Computed values

| crystal | space group | case | theory | remark | result | expt. |
|---|---|---|---|---|---|---|
| SnS2 (tin(IV) sulfide) | - | ultrathin sheet, at the lattice parameters of PtS2 | GGA-PBEsol | - | E_vac − E_VBM 6.52 eV | - |
| HfNb3O8 | Immm, No. 71 | - | GGA-PBEsol | - | formation energy from the elements -2.77 eV/atom | - |
| HfCr3N4 | Cmmm, No. 65 | at the lattice parameters of HfTi3N4 | GGA-PBEsol | - | mean nearest-neighbour (NN) spacing 2.115 Å; avg. NN distance at the Cr site (6 neighbors) 2.127 Å | - |
| KGaF4 (potassium tetrafluorogallate) | I-4m2, No. 119 | - | GGA-PBE | - | V/N 17.3 Å³/atom | KGaF4 (Pnma): volume 14.56 Å³/atom (diffraction) |
| Sn2AsBr | Amm2, No. 38 | - | rVV10 | - | calculated energy band gap 0.00 eV | - |
| Ba2ZrTiO6 | Fm-3m, No. 225 | under 20 GPa pressure | DFT-LDA | - | V/N 12.1 Å³/atom | - |
| OsRu3P8 | C2/m, No. 12 | - | PET-OMat-S (machine-learned potential) | - | V/N 14.8 Å³/atom | - |
| MgCdZnO3 | Cm, No. 8 | +1% biaxial strain parallel to (001) | r²SCAN | - | strain energy 1.136 meV/atom; mean biaxial stress (tension positive) 1.448 GPa | - |
| cubic KCdF3 | Pm-3m | - | MS2 | - | V/N 17.0 Å³/atom | KCdF3 (Pnma): volume 16.13 Å³/atom (diffraction) |
| KBiHf2O6 | P4/mmm, No. 123 | - | r²SCAN | - | formation energy from the elements -2.90 eV/atom | - |
| TiTaWAl9 | Fmm2, No. 42 | - | r²SCAN | doubtful: it includes the strain energy of another functional's geometry | formation energy from the elements -0.34 eV/atom | - |
| W3MoS4Se4 | Cm, No. 8 | - | HSE06@PBE | - | calculated energy band gap 1.22 eV | - |
| MgInSe2I | P2/m | - | GGA-PBEsol | - | volumetric mass density 4.959 g cm⁻³; mean nearest-neighbour (NN) spacing 2.682 Å; lattice parameter a 4.514 Å; cell length b 3.926 Å; unit-cell parameter c 8.167 Å; conventional-cell β 101.2 degrees | - |
| LiInFe4O8 | F-43m, No. 216 | - | GGA-PBE | not the ground state; doubtful | maximum local spin moment 3.619 μB | - |
| Ga3As2P | P3m1, No. 156 | at the lattice parameters of In3As2P | PET-MAD-S 1.6+D3(BJ) (machine-learned potential) | - | Hill shear modulus 33.03 GPa; E_Hill 68.77 GPa; elastic constant C11 70.67 GPa; elastic constant C12 3.53 GPa; elastic constant C13 0.56 GPa; elastic constant C33 74.10 GPa | - |
| Sn3Se4S2 | - | sheet, -2% uniaxial strain in its plane, at right angles to a shortest lattice vector | GGA-PBEsol | - | CBM effective mass 0.33 mₑ | - |
| ordered Mg0.5Zn0.5O | P-4m2, No. 115 | +2% biaxial strain parallel to (001) | GGA-PBE | - | static dielectric constant 7.9 | - |
| BaSrZr2O6 | Pmm2, No. 25 | +1.5% uniaxial deformation along [001] | GGA-PBEsol | - | V/N 14.5 Å³/atom | - |
| HfTaC2 | R-3m, No. 166 | - | GGA-PBEsol | - | mean density of states in a window of roughly ±0.2 eV centred on EF 0.278 states/eV per atom; average electron speed at the Fermi level 7.415 10⁵ m/s | - |
| rock-salt SiC | Fm-3m | +3.6% uniaxial strain along [111] | GGA-PBE | - | mean density of states in a window of roughly ±0.2 eV centred on EF 0.165 states/eV per atom; average electron speed at the Fermi level 5.876 10⁵ m/s; uniaxial stress σ (positive in tension) 21.96 GPa | - |
| Cu2InGaS4 | I-4, No. 82 | -1.5% biaxial strain parallel to (001) | DFT-LDA | doubtful: the gap is so narrow that the bands may be inverted | hole conductivity effective mass (directional harmonic mean) 0.127 mₑ | - |
| CaHfAu2Sn4 | P4/mmm | - | GGA-PBE | - | calculated energy band gap 0.00 eV | - |
| cubic Laves phase YFe2 | - | - | GGA-PBE | - | mean density of states in a window of roughly ±0.2 eV centred on EF 1.064 states/eV per atom; spin polarization near EF -8.82 %; maximum local spin moment 1.934 μB | ordered moment 1.77 μB (cubic, for Fe, from net magnetization and neutron Y moment) |
| NaCl-type lanthanum nitride | - | - | PET-OMat-S (machine-learned potential) | - | bulk elastic modulus 118 GPa | bulk modulus 135 GPa (rocksalt (B1), powder, 300 K, high-pressure XRD) |
| LaScAl2O6 | I-42m, No. 121 | - | r²SCAN | - | hole conductivity effective mass (directional harmonic mean) 1.073 mₑ | - |
| PbTiO4 | Cmmm, No. 65 | +2.4% biaxial strain parallel to (001) | DFT-LDA | - | longest Ti–neighbour distance in the first coordination sphere 1.979 Å; relative change in the (001) interplanar spacing -1.585 % | - |
| EuAgO2 | R-3m | - | SevenNet-l3i5 (machine-learned potential) | - | formation energy from the elements -1.78 eV/atom | - |
| Ni3P (trinickel phosphide) | Pm-3m, No. 221 | - | PET-OMat-S (machine-learned potential) | without LO-TO splitting | highest optical phonon frequency at Γ 308 1/cm | - |
| calcite-type ferrous carbonate | - | -0.8% biaxial strain parallel to (0001) | GGA-PBEsol | - | relative change in the (0001) interplanar spacing 0.973 % | - |
| NiAgCu2In2 | P-6m2, No. 187 | under 3 GPa pressure | GGA-PBEsol | - | mean density of states in a window of roughly ±0.2 eV centred on EF 0.321 states/eV per atom | - |
| TaSi2C3 | P3m1, No. 156 | +3% uniaxial deformation along [0001] | GGA-PBE | - | mean density of states in a window of roughly ±0.2 eV centred on EF 0.429 states/eV per atom | - |
| hexagonal GeSb4Te7 | P-3m1 | +1% biaxial strain in the (0001) plane | rev-vdW-DF2 | - | strain energy 1.355 meV/atom; mean biaxial stress (tension positive) 0.679 GPa | - |